Crystal & Space group & Case & observed & Method & Mean atomic volume [Å³/atom] \\
\hline
Sr3CaAg8 & C2 & at 0.5 GPa & - & PET-OMat-S (machine-learned potential) & 25.4 \\
hexagonal Fe3In & P63/mmc & all spins aligned parallel & - & LDA & 12.9 \\
rhombohedral Ta2V3W & R-3m & - & - & PET-OMAD-S (machine-learned potential) & 15.2 \\
monoclinic CaSF & C2/m & - & - & AM05 & 18.4 \\
tetragonal AsVO4 & I41/a & - & - & SCAN & 10.7 \\
rhombohedral WTi3S4Se4 & R3m & - & - & r²SCAN & 20.7 \\
monoclinic BaSb3 & P21/c & - & - & SevenNet-0 (machine-learned potential) & 35.3 \\
tetragonal CoPd4Ni2Cu & P4mm & +2% equibiaxial strain in (001) & - & PBEsol & 12.9 \\
tetragonal XeF4 & I4/m & - & - & HSE06+D3 & 17.0 \\
zinc-blende HgSe & F-43m & - & volume = 28.15 Å³/atom (diffraction) & MACE-MPA-0+D3(BJ) (machine-learned potential) & 29.7 \\
orthorhombic GeSn3TeSe3 & Imma & 42% unlike-species pairs, Imma ordering & - & PBEsol & 26.3 \\
Ag2AuSbTe4 & I-42m & - & - & PBEsol & 31.7 \\